Experimentally, undoped S3SnZr (Pnma) has a band gap of 1.16 eV (powder, optical measurement). Calculations on the Pb_Zr defect in orthorhombic S3SnZr (Pnma, no. 62) (1 of 8 replaced) with r²SCAN yield a computed largest spacing between adjacent energy levels near the Fermi level of 0.563 eV and a computed electronic gap between occupied and empty levels of 0.190 eV. Calculations on the Gd_La defect in orthorhombic LaO2 (Immm, no. 71) (1 of 10 replaced) with HSE yield a computed largest spacing between adjacent energy levels near the Fermi level of 4.528 eV, a computed electronic gap between occupied and empty levels of 4.528 eV, a net spin magnetic moment per cell of 7 μ_B and a maximum local spin moment of 6.932 μ_B. Calculations on orthorhombic Fe2O5Zr (Cmcm, no. 63) with OFR2 yield a computed largest spacing between adjacent energy levels near the Fermi level of 0.803 eV and a computed electronic gap between occupied and empty levels of 0.803 eV. Calculations on orthorhombic MgO2Sn (Fmm2, no. 42) with vdW-DF3-opt1 yield a computed largest spacing between adjacent energy levels near the Fermi level of 2.465 eV and a computed electronic gap between occupied and empty levels of 2.465 eV. Calculations on the In_Al defect (site 1 of 3) in monoclinic Al3GaPSb3 (Pm, no. 6) (1 of 12 replaced) with HSE yield a computed largest spacing between adjacent energy levels near the Fermi level of 0.897 eV and a computed electronic gap between occupied and empty levels of 0.897 eV. With r²SCAN, we obtain for the Sb_P defect in tetragonal O8PVY2 (I-4m2, no. 119) (1 of 4 replaced) a computed largest spacing between adjacent energy levels near the Fermi level of 3.578 eV and a computed electronic gap between occupied and empty levels of 3.578 eV. Calculations on rhombohedral Al4As4CdS (R3m, no. 160) with HSE yield a computed largest spacing between adjacent energy levels near the Fermi level of 2.273 eV and a computed electronic gap between occupied and empty levels of 2.273 eV. Calculations on a neutral Rb vacancy (10-fold site) in Rb5AuO2Po (P4/mmm) (36-atom cell) with r2SCAN+D3(BJ) yield a computed largest spacing between adjacent energy levels near the Fermi level of 1.470 eV and a computed electronic gap between occupied and empty levels of 0.000 eV. Calculations on PdSi3P4 (I-42m) with MN12-SX yield a computed largest spacing between adjacent energy levels near the Fermi level of 0.974 eV and a computed electronic gap between occupied and empty levels of 0.974 eV. With HSE, we obtain for the Al_Ge^× defect in orthorhombic Al2GeO4 (Ama2, no. 40) (42 atoms/cell) a computed largest spacing between adjacent energy levels near the Fermi level of 2.561 eV, a computed electronic gap between occupied and empty levels of 2.561 eV, a net spin magnetic moment per cell of 1 μ_B and a maximum local spin moment of 0.117 μ_B. Calculations on triclinic B3KO6Zn (P-1, no. 2) with GW (G₀W₀@r2SCAN) yield a computed largest spacing between adjacent energy levels near the Fermi level of 7.248 eV and a computed electronic gap between occupied and empty levels of 7.248 eV. Calculations on Sn substituting for Ge (next to 1 Al and 3 Ge) in AlGeP (P3m1) (1 in 8) with LDA yield a computed largest spacing between adjacent energy levels near the Fermi level of 0.393 eV and a computed electronic gap between occupied and empty levels of 0.393 eV.